Crystal & Space group & System & Functional & Remark & Result & expt. \\
\hline
FeCoSb2PS & Pm & 1 + 1 superlattice & RPBE & - & D(E) averaged from about 0.4 eV below to about 0.4 eV above E_F 0.392 states/eV per atom; spin polarization near the Fermi level -21.29 %; largest atomic spin magnetic moment 0.813 μB & - \\
WSe₂ & - & two-dimensional crystal, double layer, 180° relative rotation, Se facing a hollow of the other layer & r2SCAN+rVV10 & - & ionization energy 5.20 eV & - \\
ordered Cd₀.₅Hg₀.₅As₂ & F222, #22 & superlattice period 1 + 1 & DFT (r2SCAN) & - & average nearest-neighbor distance around Hg (CN = 4) 2.739 Å & - \\
TaRuRhCo & Pmmm, #47 & - & DFT (PBEsol) & - & formation energy -0.34 eV atom⁻¹ & - \\
MoS₂ & - & two-dimensional crystal, double layer, interlayer rotation 180°, S at the Mo top site & hybrid DFT (HSE06) & - & electron affinity 4.02 eV & - \\
HfGeZr₂O₈ & P1, #1 & superlattice period 2 + 2 & DFT (PBE) & doubtful & hole effective mass (harmonic mean over directions) 2.577 m₀ & - \\
AlGaNAs & Pmm2 & - & DFT (PBEsol) & - & volume 16.0 A^3/atom & - \\
ZrNBr & - & sheet, two layers, turned 180°, Br over N & hybrid DFT (HSE06) & - & theoretical E_g (direct) 3.135 eV & - \\
CdCl2 & - & sheet, two layers, parallel, Cl over a deeper Cl & PBE+D3(BJ) & - & ionization energy 7.96 eV & - \\
NbWRe & Cmmm, #65 & superlattice period 1 + 1 & DFT-LDA & doubtful: it includes the strain energy of another functional's geometry & formation energy -0.04 eV atom⁻¹ & - \\
Ti₄AlGaC₂ & P-6m2, #187 & superlattice period 1 + 1 & DFT (PBEsol) & - & calculated density 4.804 g/cm³; average nearest-neighbor distance ⟨d_NN⟩ 2.278 Å; a-axis lattice constant 3.042 Å; c-axis lattice parameter 13.47 Å; average nearest-neighbor distance around Ga (CN = 12) 2.926 Å; average nearest-neighbor distance around Al (CN = 12) 2.955 Å & - \\
Ba2AsPBr2 & Pc & 2 + 2 superlattice & DFT (PBEsol) & - & volume 32.3 A^3/atom & - \\
ordered GaP₀.₅Sb₀.₅ & P-4m2, #115 & - & PBE+D3(BJ) & - & volume 24.6 A^3/atom & - \\
Cd2MgZnSeTe3 & Pmm2 & 2 + 2 superlattice & DFT (PBE) & - & CBM effective mass 0.09 m₀ & - \\
AuCu3-type ThSn₃ & - & - & DFT (PBEsol) & - & D(E) averaged from about 0.4 eV below to about 0.4 eV above E_F 0.706 states/eV per atom & - \\
BeBrCl & Pbam, #55 & superlattice period 1 + 1 & PBE+D3(BJ) & - & calculated density 2.805 g/cm³; average nearest-neighbor distance ⟨d_NN⟩ 2.081 Å; a-axis lattice constant 5.397 Å; unit-cell parameter b 10.22 Å; c-axis lattice parameter 5.337 Å; average nearest-neighbor distance around Br (CN = 2) 2.188 Å & - \\
In₂AlGaSb₄ & Pm, #6 & superlattice period 2 + 2 & DFT (r2SCAN) & - & volume 32.2 A^3/atom & - \\
rock-salt TiN & - & - & DFT (PBE) & - & volume 9.6 A^3/atom & volume = 9.49 Å³/atom (diffraction) \\
TaNbCN & P3m1, #156 & superlattice period 1 + 1 & DFT-LDA & doubtful: it includes the strain energy of another functional's geometry & formation energy -0.96 eV atom⁻¹ & - \\
Tl₂O & - & two-dimensional crystal, two monolayers in the same orientation, thallium above thallium & SCAN & - & ionization energy 4.86 eV & - \\
L12 Ni₃Ge & - & - & r2SCAN+rVV10 & doubtful & D(E) averaged from about 0.4 eV below to about 0.4 eV above E_F 0.577 states/eV per atom & - \\
ordered Ba₀.₅Sr₀.₅Al₄ & P4/nmm, #129 & superlattice period 2 + 2 & DFT (PBEsol) & - & volume 22.4 A^3/atom & - \\
CdBr₂ & - & two-dimensional crystal, bilayer, parallel stacking, Br over Cd & PBE+D3(BJ) & - & theoretical E_g (direct) 3.063 eV & - \\
ordered GaTe₀.₅Se₀.₅ & - & two-dimensional crystal, double layer, 180° relative rotation, Se facing a hollow of the other layer & PBE+D3(BJ) & - & a-axis lattice constant 3.938 Å; average nearest-neighbor distance ⟨d_NN⟩ 2.519 Å; vertical height h between the lowest and highest atoms 12.95 Å; centre-to-centre interlayer spacing 8.042 Å & - \\
Hg₂MgZnS₄ & P3m1, #156 & superlattice period 2 + 2 & DFT (PBEsol) & - & volume 23.1 A^3/atom & - \\
GaSe & - & two-dimensional crystal, double layer, interlayer rotation 180°, Se at the Ga top site & DFT-LDA & - & theoretical E_g (direct) 1.411 eV & - \\
ordered KBr₀.₅I₀.₅ & C2/m, #12 & - & DFT (PBEsol) & doubtful: it includes the strain energy of another functional's geometry & formation energy -1.72 eV atom⁻¹ & - \\
WGe₂ & I4/mmm, #139 & - & DFT-LDA & - & volume 14.6 A^3/atom & - \\
TaAg & P4/nmm & - & DFT (PBEsol) & - & calculated density 13.89 g/cm³; average nearest-neighbor distance ⟨d_NN⟩ 2.776 Å; a-axis lattice constant 3.382 Å; c-axis lattice parameter 6.037 Å; average nearest-neighbor distance around Ta (CN = 10) 2.867 Å & - \\
PdCl₂ & R-3m, #166 & - & LDA (VWN) & doubtful & D(E) averaged from about 0.4 eV below to about 0.4 eV above E_F 1.505 states/eV per atom & - \\
MoSe₂ & - & two-dimensional crystal, bilayer, 180° twist, Se on top of Se & GLLB-SC & - & theoretical band gap E_g 2.08 eV & - \\
w-AlN & - & - & DFT (PBEsol) & - & calculated density 3.249 g/cm³; average nearest-neighbor distance ⟨d_NN⟩ 1.892 Å; a-axis lattice constant 3.114 Å; c-axis lattice parameter 4.988 Å; average nearest-neighbor distance around Al (CN = 4) 1.895 Å & density = 3.26 g/cm³ (point group 6mm), a = 3.112 Å (wurtzite, 300 K) \\